Simulation summary

When Ag2MgSiTe4 [I-42m] is calculated with DFT-HSE06, the calculated band gap Eg is 1.4 eV. We ran DD-r2SCANH on orthorhombic KNOF2 [Pnma] and found that its calculated band gap Eg is 8.0 eV. We ran DD-r2SCANH with spin-orbit coupling on monoclinic Ta3KO8 [P21/c] and found that its calculated band gap Eg is 5.8 eV. We ran DFT-HSE06 on Mg3Se2S [Cc] and found that its calculated band gap Eg is 3.8 eV. When monoclinic Cu2CeTl2Se4 [C2/m] is calculated with DFT-HSE06, the calculated band gap Eg is 1.2 eV. When AgCu2PSe4 [I-42m] is calculated with DFT-HSE06, the calculated band gap Eg is 1.4 eV. We ran DFT-HSE06 on Li2BaSnTe4 [I-42m] and found that its calculated band gap Eg is 1.3 eV. In experiments on V2O5 (Pmmn), the optical gap is 2.31 eV (powder, diffuse reflectance). We ran r2SCAN+U on alpha-V2O5 [Pmmn] and found that its calculated band gap Eg is 2.3 eV. As measured, Sc2O3 (Ia-3) has a band gap of 5.9 eV (single crystal). When Gd2S3-type scandium oxide (no spin) is calculated with DFT-r2SCAN, the calculated band gap Eg is 2.4 eV. When yavapaiite-type SrGeP2O8 [C2/m] is calculated with DFT-HSE06, the calculated band gap Eg is 6.5 eV. Experimentally, NiP2 (C2/c) has an optical gap of 0.73 eV (300 K, direct). When cubic nickel diphosphide [Pa-3] is calculated with DFT-r2SCAN, the calculated band gap Eg is 0.0 eV. We ran HSE06+D3 on rhombohedral HgK4As2 [R-3m] and found that its calculated band gap Eg is 1.5 eV.